DFT results

## AlCsF4 (P4/mmm), keeping the RbAlF4 lattice
HSE06 hybrid DFT results
calculated band gap: 9.70 eV

## PbCd4S3Se2 (Imm2)
r2SCAN meta-GGA results
calculated band gap: 1.83 eV

## chalcopyrite Ga0.5Al0.5N
DD-r2SCANH results
calculated band gap: 4.84 eV

## Al3Rh2Ru (P4/mmm)
WC results
calculated band gap: 0.00 eV

## LiIn2NbO6 (R3)
HSE06 hybrid DFT results
calculated band gap: 4.47 eV

## half-Heusler SnIrNb
DD-r2SCANH results
calculated band gap: 1.09 eV

## Al2Co3V (P4/mmm), keeping the ZrCo3Al2 lattice
DFT-LDA results
calculated band gap: 0.00 eV

## FeAl (Imma), +1% biaxial strain in the (001) plane
WC results
calculated band gap: 0.00 eV
lab value: unstrained FeAl (Pm-3m): band gap = 0 eV (metallic, no gap)

## orthorhombic perovskite ScLaO3, (001)-plane biaxial strain: +1.6%
evGW0@PBEsol results
calculated band gap: 7.04 eV
lab value: unstrained ScLaO3 (Pnma): band gap = 6.0 eV (onset of optical conductivity)

## Ag2MgSiS4 (I-4)
DFT-LDA results
calculated band gap: 1.72 eV

## CrYF6 (R-3), (0001)-plane biaxial strain: -1.5%
WC results
calculated band gap: 2.18 eV

## Zr2PtS3Se3 (P3m1)
SCAN+rVV10 results
calculated band gap: 0.53 eV

## Rb2NaRhI4Br2 (C2/m)
HSE06 hybrid DFT results
calculated band gap: 2.26 eV

## 4H-ZnS
HSE12s results
calculated band gap: 3.60 eV
lab value: band gap = 3.85 eV (4H)

## Al3In2As2Sb3 (R3m)
HSE06 hybrid DFT results
calculated band gap: 0.26 eV

## TiHfBS (R3m)
DFT (PBEsol) results
calculated band gap: 0.00 eV